Computed values

According to PBE, trigonal CaCd2P2(11-20) surface [P-3m1, #164] (4.3 Å film) has a calculated direct gap Eg,dir of 1.165 eV. Experiment gives bulk CaCd2P2 (P-3m1) a band gap of 1.58 eV (powder, photoluminescence).
According to PBE, AlGaPAs [Pmc21] has a calculated direct gap Eg,dir of 1.402 eV.
At the LDA level, the (110) surface of MgZnO2 [P4/mmm] (6.4 Å film) shows a calculated direct gap Eg,dir of 2.617 eV. In the lab, MgZnO2 (alloy, P63mc) shows a band gap of 4.5 eV (film).
At the HSEsol level, trigonal ordered In0.25Al0.75N(11-20) surface [P3m1, #156] (8.0 Å film) shows a calculated direct gap Eg,dir of 2.509 eV.
According to HSE06@PBE, zinc-blende ZnSe [F-43m] has a calculated direct gap Eg,dir of 2.302 eV. In the lab, it shows a band gap of 2.7 eV (zincblende, 298 K).
According to PBE0@PBE, the (11-20) surface of BaAgAs [P63/mmc] (9.0 Å film) has a calculated direct gap Eg,dir of 1.568 eV.
At the PBE0@PBE level, a 2D sheet of trigonal Ge2Bi2Se5 [P-3m1, #164] (1 layer) shows a calculated direct gap Eg,dir of 1.645 eV.
At the vdW-DF-cx level, a 2D sheet of monoclinic Sn3S4Se2 [Cm, #8] (2 layers) shows a calculated direct gap Eg,dir of 0.922 eV.
According to HSE06@PBE, the (11-20) surface of CdMgSTe [P3m1] (6.5 Å film) has a calculated direct gap Eg,dir of 2.881 eV.
According to PBEsol, trigonal GaAlPSb(11-20) surface [P3m1, #156] (6.1 Å film) has a calculated direct gap Eg,dir of 0.740 eV.
According to PBE+D3(BJ), orthorhombic CsI3(001) surface [Pnma, #62] (10.1 Å film) has a calculated direct gap Eg,dir of 1.856 eV. Experiment gives bulk CsI3 (Pnma) a band gap of 1.79 eV (single crystal).
At the HSE06@PBE level, β-ZnP2(001) surface [P2_1/c, #14] (7.4 Å film) (remark: doubtful: the step to a band edge, which was taken from another method's bands, may not hold here) shows a calculated direct gap Eg,dir of 0.658 eV. As measured, bulk ZnP2 (beta, monoclinic, P21/c) has a band gap of 1.6 eV (exciton optical spectroscopy).
At the LDA level, the (110) surface of xenotime YPO4 [I41/amd] (4.9 Å film) shows a calculated direct gap Eg,dir of 4.413 eV. In the lab, bulk YPO4 (I41/amd) shows an optical gap of 8.55 eV (powder, 7 K, exciton peak in VUV luminescence excitation spectrum).
According to PBEsol, monoclinic Sr2MgB2O6(100) surface [C2/m, #12] (7.9 Å film) has a calculated direct gap Eg,dir of 3.397 eV. Experiment gives bulk Sr2MgB2O6 (C2/m) an optical gap of 7.21 eV (single crystal, UV cut-off edge in transmission).
According to HSE06, the (100) surface of Hg2MgSTe2 [Imm2] (6.7 Å film) has a calculated direct gap Eg,dir of 1.394 eV.
According to HSE06, the (10-10) surface of wurtzite SnC [P63mc] (15.4 Å film, hydrogen-capped) has a calculated direct gap Eg,dir of 2.463 eV.